First-principles data

Task: estimate the r2SCAN+rVV10 result for the (0001) surface of MnSn2Se4 (space group R-3m).
Answer: workfunction 5.32 eV

Q: What does HSE06 give for orthorhombic InMg2AsN4 (space group Pmn2_1)?
A: The ΔEf is -0.40 eV per atom.

Task: estimate the r2SCAN+U result for Mn3SiO4F2 (space group Pnma).
Answer: modulus of elasticity in shear 42 GPa and elastic modulus 114 GPa

Task: estimate the r2SCAN result for hexagonal CoFe4Th (space group P-6m2).
Answer: ΔEf -0.03 eV per atom

Task: estimate the r2SCAN+rVV10 result for tetragonal MgGeTeO6 (space group P4_2nm).
Answer: mass density 5.79 g/cm³, decomposition energy ΔEd (compound minus competing phases) 2 meV/atom and cohesion energy 4.69 eV per atom

Q: What does RPBE give for the (010) orthorhombic Rh2Y3Si3 surface (space group Cmcm)?
A: The energy of adsorption of CO (GGA-RPBE) is -1.335 eV.

Task: estimate the HSE06 result for monoclinic CrAl24Y7O48 (space group C2).
Answer: calculated band gap Eg 4.62 eV

Q: What does r2SCAN give for Cu6InGe (space group Pmm2)?
A: The net magnetization is 0.00 μB per atom.

Q: What does r2SCAN+U give for triclinic W2NbFeLi4O12 (space group P1)?
A: The mass density is 5.97 g/cm³ and the decomposition energy ΔEd (compound minus competing phases) is 26 meV/atom.

Q: What does r2SCAN give for Fe3Co4Al (space group Im-3m)?
A: The mass density is 7.81 g/cm³, the decomposition energy ΔEd (compound minus competing phases) is 14 meV/atom, the cohesion energy is 4.86 eV per atom and the electronic DOS g(EF) is 0.20 per eV per atom.

Q: What does r2SCAN+rVV10 give for tetragonal Bi2Ti2SrO (space group P4/mmm)?
A: The mass density is 7.48 g/cm³, the decomposition energy ΔEd (compound minus competing phases) is 28 meV/atom, the cohesion energy is 4.66 eV per atom and the electronic DOS g(EF) is 0.22 per eV per atom.

Q: What does r2SCAN+rVV10 give for BaS2 (space group I4/mcm)?
A: The mass density is 4.09 g/cm³, the decomposition energy ΔEd (compound minus competing phases) is 25 meV/atom and the cohesion energy is 4.47 eV per atom.
Experiment gives BaS2 (YbS2 type, C2/c) a density of 3.84 g/cm³ (single crystal, X-ray density, X-ray diffraction).

Task: estimate the r2SCAN result for monoclinic SnMgLa2O6 (space group P2_1/c).
Answer: modulus of elasticity in shear 78 GPa and elastic modulus 198 GPa

Task: estimate the r2SCAN+rVV10 result for Ba3ZnIn (space group Cmcm).
Answer: modulus of elasticity in shear 11 GPa and elastic modulus 27 GPa

Task: estimate the r2SCAN result for orthorhombic PbBe2Zr2 (space group Cmmm).
Answer: mean atomic volume 17.2 Å³/atom

Task: estimate the r2SCAN+D4 result for monoclinic PtC8S4F12 (space group P2_1/c).
Answer: mean atomic volume 14.5 Å³/atom
Experimentally, it has a volume of 14.85 Å³/atom (150 K, diffraction).

Q: What does r2SCAN give for cubic Laves phase Ni2Yb?
A: The calculated band gap Eg is 0.00 eV.
Experiment gives it a band gap of 0 eV (a metal, no gap).

Q: What does PBEsol give for tetragonal Sc5GeTe4 (space group I4/m)?
A: The ΔEf is -1.16 eV per atom.

Q: What does r2SCAN give for CeThCN (space group P4/mmm)?
A: The ΔEf is -1.03 eV per atom.

Task: estimate the evGW0 from r2SCAN result for orthorhombic lithium thioantimonate (space group Pmn2_1).
Answer: smallest direct gap from eigenvalue self-consistent GW0 4.54 eV

Task: estimate the r2SCAN+rVV10 result for LiCaSb (space group P4/nmm).
Answer: ΔEf -1.09 eV per atom

Q: What does r2SCAN give for the (211) orthorhombic cobalt monoboride surface (space group Pnma) (spin-unpolarized)?
A: The E_surf is 2.78 J/m^2.

Task: estimate the r2SCAN result for tetragonal SnMnAg2Te4 (space group I-42m).
Answer: modulus of elasticity in shear 13 GPa and elastic modulus 35 GPa

Q: What does HSE06 give for tetragonal ordered Ba0.25Sr0.75TiO3 (space group P4/mmm)?
A: The mass density is 5.42 g/cm³ and the decomposition energy ΔEd (compound minus competing phases) is 4 meV/atom.

Q: What does HSE06+D3 give for AgCuAl2Te4 (space group I-4) (no spin)?
A: The calculated band gap Eg is 2.33 eV.

Task: estimate the r2SCAN+U result for the (110) spinel CrFeZnO4 surface (space group Imma).
Answer: E_surf 1.46 J/m^2

Q: What does HSE06 give for tetragonal InSc3S6 (space group I4_1/amd)?
A: The bandgap calculated with spin–orbit coupling (SOC) is 1.82 eV.

Q: What does r2SCAN+rVV10 give for Pr3Si2S8Cl (space group C2/c)?
A: The mean atomic volume is 23.3 Å³/atom.
In the lab, it shows a volume of 23.02 Å³/atom (diffraction).

Q: What does r2SCAN+rVV10 give for rock-salt rubidium chloride?
A: The mean atomic volume is 35.1 Å³/atom.
When RbCl (Fm-3m) is measured, the volume is 35.60 Å³/atom (diffraction).

Q: What does r2SCAN, against HSE06's band edges give for Be on Al's site in Bi2Al4O9 (space group Pbam)?
A: The donor energy level below the bottom of the conduction band is 3.65 eV.

Task: estimate the HSE06 result for monoclinic Mn4Sr7O13 (space group P2_1/c).
Answer: calculated band gap Eg 3.63 eV

Task: estimate the r2SCAN+rVV10 result for the (10-11) hexagonal Bi3OTe3 surface (space group P6_3/m).
Answer: E_surf 0.32 J/m^2